β-Li3N (space group P63/mmc) (+0.75% biaxial strain in the (10-10) plane) was studied in MACE-MPA-0 (machine-learned potential), where its volume equals 8.7 Å³/atom. Measurements on unstrained Li3N (P6/mmm) find a volume of 11.36 Å³/atom (diffraction).

Within r2SCAN, V2MoRu3Si3 (space group Amm2) is found to have a volume of 13.7 Å³/atom.

Within MACE-MPA-0 (machine-learned potential), HgSO4 (space group F-43m) is found to have a volume of 26.3 Å³/atom. As measured, HgSO4 (Pmn21) has a volume of 12.59 Å³/atom (diffraction).

ordered InTe0.5Se0.25S0.25 (space group Fmm2) was studied in PBE, where its volume equals 31.3 Å³/atom.

Within PBEsol, rock-salt InN (space group Fm-3m) is found to have a volume of 12.6 Å³/atom. When InN (P63mc) is measured, the volume is 15.39 Å³/atom (diffraction).

Within MACE-MPA-0 (machine-learned potential), Cu2CoPtAl4 (space group Cmmm) (remark: doubtful: it relaxed to a cell whose proportions differ from the given one's by over 8%) is found to have a volume of 13.1 Å³/atom.

Within PBE, As2S2Te (space group I41md) is found to have a volume of 30.3 Å³/atom.

Within PET-OMat-S (machine-learned potential), Ir3Co (space group Cmmm) is found to have a volume of 13.7 Å³/atom.

Co4HfZrSi4 (space group P4/mmm) (+2.4% uniaxial strain along [110]) was studied in PET-OMat-S (machine-learned potential), where its volume equals 13.6 Å³/atom.

Within r2SCAN, W6Mo (space group R-3) is found to have a volume of 15.9 Å³/atom.

Within PBE+D3(BJ), AgGaSSe (space group Pm) (-2.25% biaxial strain in the (010) plane) is found to have a volume of 18.5 Å³/atom.

Within PBEsol, Ga2NSb (space group P3m1) is found to have a volume of 18.7 Å³/atom.

Within PET-OMat-S (machine-learned potential), InGaBSb3 (space group Cm) (+1% uniaxial strain along [010]) is found to have a volume of 27.7 Å³/atom.

Within GFN1-xTB (tight binding), GaB3P4 (space group Amm2) (Imm2 order) is found to have a volume of 14.7 Å³/atom.

half-Heusler MgNiBi (at 1 GPa) was studied in r2SCAN, where its volume equals 19.6 Å³/atom.

Within MACE-MPA-0 (machine-learned potential), ScHf3Al12 (space group P4mm) is found to have a volume of 17.0 Å³/atom.

Within PBE, Ag3CuNi2Sn2 (space group P-4m2) is found to have a volume of 16.3 Å³/atom.

SrCaPbFeO6 (space group F-43m) was studied in PBE, where its volume equals 13.3 Å³/atom.

rhombohedral WS2 was studied in LDA, where its volume equals 17.1 Å³/atom. When it is measured, the volume is 17.74 Å³/atom (diffraction).

Within SevenNet-l3i5+D3(BJ) (machine-learned potential), ordered W0.5Mo0.5Se2 (space group P-6m2) (+2% biaxial strain in the (0001) plane) is found to have a volume of 20.6 Å³/atom.

Within MACE-MPA-0 (machine-learned potential), GeBiSbSe4 (space group I-4m2) is found to have a volume of 27.2 Å³/atom.

Within PET-OMat-S (machine-learned potential), 27R-SiC (space group R3m) is found to have a volume of 10.5 Å³/atom. When it is measured, the volume is 10.34 Å³/atom (27-layer polytype, diffraction).

Ti2V2Si3Ge (space group Pmm2) (+1.5% uniaxial strain along [001]) was studied in PBEsol, where its volume equals 13.8 Å³/atom.

Within SevenNet-0 (machine-learned potential), ordered PtNiGe0.25Si1.75 (space group Pm) (-2.4% biaxial strain in the (001) plane) is found to have a volume of 13.8 Å³/atom.